{"compound": "CaPtGa", "space_group": "#187", "system": "neutral vacancy on the calcium sublattice (VCa), 36-atom cell", "method": "r2SCAN-L", "mean density of states in a window of roughly ±0.4 eV centred on EF [states/eV per atom]": 0.540}
{"compound": "In2AlN3", "space_group": "#186", "system": "gallium incorporated on the aluminum sublattice (GaAl), 1 in 8", "method": "optB88-vdW", "calculated widest gap in the density of states around EF [eV]": 0.465, "calculated E_gap (HOMO-LUMO) [eV]": 0.465}
{"compound": "silver antimony disulfide(010) slab", "space_group": "#62", "system": "9.6 Å film", "method": "HSE06", "calculated Eg [eV]": 2.20, "measured": "bulk AgSbS2 (miargyrite, monoclinic, Cc): band gap = 1.72 eV (powder, diffuse reflectance spectroscopy)"}
{"compound": "RuRhPt6", "space_group": "#123", "system": "neutral ruthenium antisite on the rhodium site (RuRh), 32-atom cell", "method": "PBEsol", "mean density of states in a window of roughly ±0.4 eV centred on EF [states/eV per atom]": 1.454}
{"compound": "CaY3Pt8", "space_group": "#156", "system": "neutral vacancy on the yttrium sublattice (VY) (next to 12 Pt and 4 Y), 36-atom cell, from the pure elements", "method": "r2SCAN+rVV10+SOC", "remark": "doubtful: it includes the strain energy of another functional's geometry", "energy of formation [eV]": 2.80}
{"compound": "HfMnAu4", "space_group": "#123", "system": "zirconium incorporated on the hafnium sublattice (ZrHf), 1 in 4", "method": "r2SCAN", "substitutional energy [eV]": -0.05}
{"compound": "InGa5Se5S", "space_group": "#8", "system": "sheet, 2 layers", "method": "rVV10", "calculated lowest direct bandgap [eV]": 1.101}
{"compound": "ScRh2NiB", "space_group": "#123", "system": "neutral vacancy on the scandium sublattice (VSc), 30-atom cell, from the pure elements", "method": "PET-MAD-S 1.6 (machine-learned potential)", "energy of formation [eV]": 4.82}
{"compound": "Cd4Hg2S3Se3", "space_group": "Pmm2", "system": "neutral Cd vacancy (site 4 of 4), 24-atom cell", "method": "r2SCAN+D3(BJ)-ATM", "calculated widest gap in the density of states around EF [eV]": 0.960, "calculated E_gap (HOMO-LUMO) [eV]": 0.000}
{"compound": "Ti4AlSiN2(11-20) slab", "space_group": "#187", "system": "7.4 Å film", "method": "HSE06", "work function φ [eV]": 3.29}
{"compound": "SrScHfPt2", "space_group": "#119", "method": "rev-vdW-DF2", "remark": "doubtful: it includes the strain energy of another functional's geometry", "ΔHf [eV atom⁻¹]": -0.93}
{"compound": "ordered Sc2P0.5As0.5Bi", "space_group": "#74", "method": "PBEsol", "mean density of states in a window of roughly ±0.4 eV centred on EF [states/eV per atom]": 0.271}
{"compound": "Mg3Au2Zn2", "space_group": "#65", "system": "neutral vacancy on the gold sublattice (VAu), 28-atom cell", "method": "AM05", "mean density of states in a window of roughly ±0.4 eV centred on EF [states/eV per atom]": 0.290}
{"compound": "RhCoZnAl(110) slab", "space_group": "#216", "system": "4.1 Å film", "method": "PBEsol", "calculated Eg [eV]": 0.00}
{"compound": "MgRhZn", "space_group": "#107", "system": "cadmium incorporated on the magnesium sublattice (CdMg), 1 in 9", "method": "r2SCAN", "a-axis lattice constant [angstrom]": 3.124, "unit cell dimension c [angstrom]": 9.223, "avg. dopant–NN distance (14 neighbors) [angstrom]": 2.922, "volume change per atom [%]": 0.690}
{"compound": "Ti2VO6", "space_group": "P42/mnm", "system": "neutral Ti vacancy, 36-atom cell", "method": "HSE06", "calculated widest gap in the density of states around EF [eV]": 2.595, "calculated E_gap (HOMO-LUMO) [eV]": 2.595, "total spin magnetic moment of the cell [Bohr magnetons]": 0.000, "max. atomic spin moment ms [Bohr magnetons]": 0.000}